When CaIr2Al10 [Cmcm] is calculated with r²SCAN, the volume is 16.2 Å3/atom.
We ran r²SCAN on Zr4Fe2In5 [P2/m] and found that its volume is 20.6 Å3/atom.
We ran r²SCAN on Sc6SiBi2 [P-62m] and found that its volume is 23.1 Å3/atom.
When Y5Sb2Te2 [Cmce] is calculated with r2SCAN+rVV10, the volume is 27.7 Å3/atom.
We ran r2SCAN+U on CsPuF4 [Pnma] and found that its volume is 17.6 Å3/atom.
When Ag7Se2S2 [Cm] is calculated with r²SCAN, the volume is 21.2 Å3/atom.
When Rb3SrMg2Cl9 [P-3m1] is calculated with r2SCAN+rVV10, the volume is 27.7 Å3/atom.
We ran r²SCAN on Heusler Fe2TiGe and found that its volume is 11.8 Å3/atom.
We ran r²SCAN on Ta3V3Sn2 [Pmm2] and found that its volume is 17.1 Å3/atom.
We ran r2SCAN+U on Sr2LuFeO6 [Fm-3m] and found that its volume is 12.6 Å3/atom.
We ran r²SCAN on LaRu2GeSi [I4mm] and found that its volume is 18.3 Å3/atom.
When C6H17NO2P2 [P-1] is calculated with r2SCAN+rVV10, the volume is 8.3 Å3/atom.
When SrTi3(BO3)4 [C2] is calculated with r2SCAN+U, the volume is 10.5 Å3/atom.
In experiments on Rb2Mo9S11 (R-3c), the volume is 20.64 Å³/atom (293 K, diffraction). We ran r²SCAN on Rb2Mo9S11 [R-3c] and found that its volume is 21.0 Å3/atom.
When MgPdIn4 [I4/mcm] is calculated with r²SCAN, the volume is 22.2 Å3/atom.
We ran r²SCAN on Ni4As [I4/m] and found that its volume is 11.0 Å3/atom.
We ran r2SCAN+U on RaY2Mn2O7 [I4/mmm] and found that its volume is 12.8 Å3/atom.
When Pt2HfGa [P6_3/mmc] is calculated with r²SCAN, the volume is 17.0 Å3/atom.
When Ni2Cu [I4/mmm] is calculated with r²SCAN, the volume is 10.8 Å3/atom.
We ran r²SCAN on HfCrGe [P-62m] and found that its volume is 16.4 Å3/atom.
We ran r²SCAN on Ca7Pd2Au2 [Imm2] and found that its volume is 27.7 Å3/atom.
We ran r2SCAN+rVV10 on Na4Ba3P4 [Immm] and found that its volume is 25.7 Å3/atom.
When Rb2NiCrS4 [Fddd] is calculated with r2SCAN+rVV10, the volume is 24.7 Å3/atom.
We ran r²SCAN on Ti3Zn2Ga4 [C2/m] and found that its volume is 15.2 Å3/atom.
We ran r²SCAN on CsAsP2O8 [R-3] and found that its volume is 14.6 Å3/atom.
When Sc2Pt5Zn [Pbam] is calculated with r²SCAN, the volume is 15.6 Å3/atom.
We ran r2SCAN+rVV10 on C26H42N4 [P-1] and found that its volume is 7.7 Å3/atom.
When C19H12CoN4O4 [Cc] is calculated with r2SCAN+rVV10, the volume is 9.9 Å3/atom.
When C8H6BrN3S [P2_1/c] is calculated with r2SCAN+rVV10, the volume is 11.5 Å3/atom.
We ran r2SCAN+rVV10 on RbKLiI3 [C2/m] and found that its volume is 40.7 Å3/atom.
We ran r2SCAN+rVV10 on Cs3Hg2Cl2F5 [I4/mmm] and found that its volume is 23.1 Å3/atom.
We ran r²SCAN on Sr3Cu9Si2 [Immm] and found that its volume is 18.2 Å3/atom.